First-principles data

| Formula | Space group | Method | Remark | E_form [eV/atom] | experiment |
|---|---|---|---|---|---|
| AgAu3Ge | No. 15 | r²SCAN | - | 0.07 | - |
| SnIn4Se7 | No. 164 | optB88-vdW | - | -0.55 | - |
| MnFeCo2Ni6 | P21/m | r²SCAN | - | -0.09 | - |
| Hf2SnSe6 | P-31m | rev-vdW-DF2 | - | -0.96 | - |
| H4PbNCl3 | No. 146 | r²SCAN | doubtful: it includes the strain energy of another functional's geometry | -0.89 | - |
| MgTi2B6 | No. 191 | TPSS | - | -0.73 | - |
| C10H10F4N2Zn | No. 14 | HSE06+D3(BJ) | - | -0.52 | - |
| ordered AlSe0.2S0.8 | No. 71 | r²SCAN+SOC | - | -0.53 | - |
| ordered Ga0.75Al0.25P | No. 8 | r²SCAN | - | -0.57 | - |
| In2CuO4 | No. 139 | r²SCAN | doubtful: it includes the strain energy of another functional's geometry | -1.31 | - |
| CeMn3B2 | P6/mmm | DFT-LDA | doubtful: it includes the strain energy of another functional's geometry | -0.27 | - |
| CoAl | No. 198 | DFT-LDA | - | -0.46 | CoAl (Pm-3m): formation enthalpy = -108 kJ/mol |
| PaAsTe | No. 129 | SevenNet-l3i5 (machine-learned potential) | - | -0.97 | - |
| CoTi3Cu4 | No. 99 | revTPSS | doubtful: it includes the strain energy of another functional's geometry | -0.04 | - |
| Cu2InAlS2Se2 | P1 | GGA-PBEsol | - | -0.58 | - |
| IrGe | P63/mmc | DFT-LDA | - | -0.27 | IrGe (Pnma): formation enthalpy = -66.21 kJ/mol (direct synthesis calorimetry) |
| W3AgO8 | No. 12 | GGA-PBEsol | - | -1.71 | - |
| Ti5MnRh4 | P4/mmm | PET-OMat-S (machine-learned potential) | - | -0.69 | - |
| V6WRu | No. 123 | HSE | doubtful: it includes the strain energy of another functional's geometry | -0.25 | - |
| AuAlTi2O6 | No. 123 | MACE-MPA-0 (machine-learned potential) | - | -1.95 | - |
| KCuF6 | R-3 | DFT-LDA | - | -1.78 | - |
| La2Rh3Cd | No. 166 | DFT-LDA | doubtful: it includes the strain energy of another functional's geometry | -0.54 | - |
| LuMgSn2 | No. 129 | PET-OMAD-S (machine-learned potential) | - | -0.47 | - |
| MnNi5 | P-62m | GGA-PBEsol | - | -0.02 | - |
| CaGeTe2 | No. 227 | DFT-LDA | - | -0.83 | - |
| Si7C3 | No. 8 | PET-OMAD-S (machine-learned potential) | - | 0.23 | - |
| Co4ZnIn3 | No. 123 | OFR2 | doubtful: it includes the strain energy of another functional's geometry | 0.11 | - |
| Ti2Ir4Ni2B | No. 139 | BEEF-vdW | - | -0.61 | - |
| Cu6Pd2Sn3Sb | No. 25 | HSE | - | -0.05 | - |
| MgSiSe3 | No. 15 | r²SCAN | - | -0.81 | - |
| KSrHfNbO6 | No. 216 | r²SCAN | - | -3.29 | - |
| C5H13Cl3N2Mg | P21 | optB88-vdW | doubtful: it includes the strain energy of another functional's geometry | -0.57 | - |